At the LDA level, Zn2TeS in P-4m2 shows a harmonic average of the effective mass of holes over crystal directions of 0.194 m0.
According to r2SCAN+rVV10, Sn3Si3C4Ge2 in P3m1 has a density of states within about 0.4 eV of the Fermi energy of 0.134 states/eV per atom.
At the GFN1-xTB (tight binding) level, 3R-NbSe2 in R3m (-3% biaxial strain in the (0001) plane) shows a calculated E_gap of 0.00 eV. In experiments on unstrained NbSe2 (2H, P63/mmc), the band gap is 0 eV (a metal, no gap).
According to r2SCAN, the magnesium arsenide Mg3As2 in P-3m1 (lattice fixed to that of Mg3Sb2) (remark: without LO-TO splitting) has a highest Γ-point phonon frequency of 233 cm-1.
According to Stillinger-Weber (force field), Zn2SeTe in P2 (remark: doubtful: it relaxed to a cell whose proportions differ from the given one's by over 8%) has a wavenumber of the lowest-lying optical phonon at the Brillouin zone centre (negative if imaginary) of 46.07 cm-1.
At the r2SCAN level, PbHfSi2O8 in Imm2 shows a density ρ of 7.532 g/cm³, a mean nearest-neighbour distance of 1.809 angstrom, a unit-cell edge length a of 6.430 angstrom, a lattice parameter b of 6.472 angstrom, a unit-cell parameter c of 6.038 angstrom and an average of the 6 shortest interatomic distances from the Pb site of 2.124 angstrom.
According to rev-vdW-DF2, GeBi3SbTe7 in P3m1 has a volume of 32.8 Å^3/atom.
At the LDA+U level, TiSi2O6 in C2 shows a calculated E_gap of 4.29 eV.
According to r2SCAN, the lithium niobium selenide Li2NbSe2 in P-4m2 (+2.4% (001) biaxial strain) has a unit-cell edge length a of 4.270 angstrom, a unit-cell parameter c of 5.761 angstrom, a density ρ of 4.186 g/cm³, a mean nearest-neighbour distance of 2.571 angstrom, a minimum first-shell distance around Li of 2.600 angstrom and a longest Li–neighbour distance in the first coordination sphere of 2.600 angstrom.
According to PBE, the indium gallium nitride In3GaN4 in Pm (remark: doubtful: so small a gap may close between the k-points) has a calculated E_gap of 0.06 eV.
According to LDA, the aluminum phosphide AlP in P63/mmc has a volume of 23.8 Å^3/atom.
At the EAM (force field) level, FePd6Ag in P4/mmm shows a wavenumber of the lowest-lying optical phonon at the Brillouin zone centre (negative if imaginary) of 94.66 cm-1.
At the LDA level, Mo2Co in Fm-3m (at 2.5 GPa) (remark: not the ground state; doubtful) shows a magnetic moment per atom of 0.00 Bohr magnetons per atom.
At the LDA level, V2SSe2 in P-3m1 (under an applied pressure of 1 GPa) (remark: doubtful) shows a density of states within about 0.2 eV of the Fermi energy of 1.090 states/eV per atom and a degree of spin polarisation around EF of -3.12 %.
According to r2SCAN, the potassium chloride KCl has a volume of 31.1 Å^3/atom. In the lab, it shows a volume of 31.08 Å³/atom (298 K, diffraction).
At the r2SCAN+rVV10 level, the tantalum oxide Ta2O5 in P21/m (remark: doubtful: it relaxed to a cell whose proportions differ from the given one's by over 8%) shows a volume of 11.5 Å^3/atom. Measurements on Ta2O5 (Pmmm) find a volume of 12.73 Å³/atom (diffraction).